| Compound | Symmetry | Case | observed | Method | Remark | Result |
|---|---|---|---|---|---|---|
| MnFe3 | Pmm2 | -1.6% biaxial strain in the (010) plane | - | GGA-PBEsol | - | density of states within about 0.2 eV of the Fermi energy 1.095 states/eV per atom; average electron speed at the Fermi level 3.161 10⁵ m/s; strain energy per atom 11.88 meV/atom; average in-plane stress (tensile positive) -12.52 GPa |
| CoNi2Cu | P2/m | -1.6% uniaxial strain along [010] | - | MACE-MPA-0 (machine-learned potential) | - | V/N 11.1 Å³/atom |
| Ag3Cl2Br | Immm | - | - | PET-OMat-S (machine-learned potential) | - | lowest optical-branch frequency at the BZ center (negative for an imaginary mode) 35.06 cm⁻¹ |
| tetragonal Co3Mn3Pt2 | P4mm | - | - | r²SCAN | not the ground state; doubtful: it includes the strain energy of another functional's geometry | formation enthalpy -0.27 eV atom⁻¹ |
| orthorhombic MoO9W2 | Cmmm | +1.5% isotropic strain within the (001) plane | - | HSE06@PBE | - | calculated energy gap 1.81 eV |
| orthorhombic As3In2PSb2 | Pmm2 | +2.25% shear, axes [010] and [001] | - | GGA-PBEsol | doubtful | density of states within about 0.2 eV of the Fermi energy 0.273 states/eV per atom |
| orthorhombic Br5ClCs2Pb2 | Fmm2 | -1.6% isotropic strain within the (010) plane | - | DFT-LDA | - | hole effective mass (harmonic mean over directions) 0.217 m0; strain energy per atom 2.928 meV/atom; average in-plane stress (tensile positive) -0.847 GPa |
| hexagonal HfSiO4 (hafnium silicate) | P-6m2 | - | HfSiO4 (I41/amd): formation enthalpy = -2050 kJ/mol (powder, 298 K, drop solution calorimetry) | LAK | doubtful: it includes the strain energy of another functional's geometry | formation enthalpy -3.33 eV atom⁻¹ |
| trigonal Mg5Te6Zn | P31m | - | - | PET-OMAD-S (machine-learned potential) | - | elastic stiffness c44 10.90 GPa; polycrystalline Poisson's ratio ν (Hill average) 0.347; isotropic aggregate V_P 3.606 km/s; shear sound speed (polycrystalline) 1.745 km/s; Debye temperature (elastic) 183.1 K |
| rhombohedral Li2O6SbV | R-3 | constrained to the Li2SbNbO6 lattice | - | GGA-PBEsol | without LO-TO splitting | maximum zone-center phonon frequency (no LO-TO splitting) 737 cm⁻¹ |
| rhombohedral Ag2O6SnW | R-3 | - | - | LAK | - | formation enthalpy -1.62 eV atom⁻¹ |
| cubic cobalt(II,III) oxide | - | - | - | GGA-PBEsol | not the ground state; doubtful: the gap is so narrow that the bands may be crossed or inverted | calculated energy gap 0.12 eV |
| GaAl3Sb4 | Cm | - | - | GGA-PBEsol | - | V/N 29.2 Å³/atom |
| HgCl2 | - | sheet | - | GGA-PBE | - | E_vac − E_CBM 5.26 eV |
| tetragonal CoMnNbSc | P4mm | - | - | DFT-LDA | doubtful: it includes the strain energy of another functional's geometry | formation enthalpy -0.19 eV atom⁻¹ |
| B2 RuV | Pm-3m | -2% isotropic strain within the (001) plane | - | r²SCAN | - | density of states within about 0.2 eV of the Fermi energy 1.546 states/eV per atom; average electron speed at the Fermi level 3.112 10⁵ m/s; strain energy per atom 9.888 meV/atom; average in-plane stress (tensile positive) -4.762 GPa |
| tetragonal Hg2Se4Sn | I-4 | -3% isotropic strain within the (001) plane | unstrained Hg2Se4Sn (I-4): volume = 27.55 Å³/atom (diffraction) | MACE-MPA-0+D3(BJ) (machine-learned potential) | - | V/N 27.6 Å³/atom |
| tetragonal Fe3Ni2 | I4/mmm | - | Fe0.6Ni0.4 (alloy, Fm-3m): ordered moment = 2.44 μB (polycrystal, for Fe, 298 K, disordered, neutron scattering) | LDA (VWN) | - | density of states within about 0.2 eV of the Fermi energy 1.565 states/eV per atom; electron spin polarization in an energy window around E_F -67.53 %; highest spin moment of any atom 2.643 μB |
| OsGa3 | P42/mnm | - | - | GGA-PBEsol | - | hole effective mass (harmonic mean over directions) 0.341 m0 |
| orthorhombic InN3Sc2 | Immm | pressurized to 6 GPa | - | GGA-PBE | - | longest center-to-vertex distance in the Sc coordination polyhedron 2.272 Å; dilatation ΔV/V -3.003 % |
| tetragonal MnOsWZr | I-4m2 | - | - | GGA-PBE | - | density of states within about 0.4 eV of the Fermi energy 0.831 states/eV per atom; highest spin moment of any atom 1.174 μB |
| trigonal N8Nb4Ta3Zr | P3m1 | +0.5% isotropic strain within the (0001) plane | - | GGA-PBE | - | density of states within about 0.4 eV of the Fermi energy 0.244 states/eV per atom; strain energy per atom 1.094 meV/atom; average in-plane stress (tensile positive) 3.444 GPa |
| ZnCdTe2 | P-4m2 | at 4.5 GPa | - | r²SCAN | - | dilatation ΔV/V -7.959 % |
| Hf2Au | I4/mmm | -0.75% uniaxial strain along [100] | unstrained Hf2Au (I4/mmm): volume = 20.19 Å³/atom (diffraction) | PET-OMat-S (machine-learned potential) | - | V/N 20.5 Å³/atom |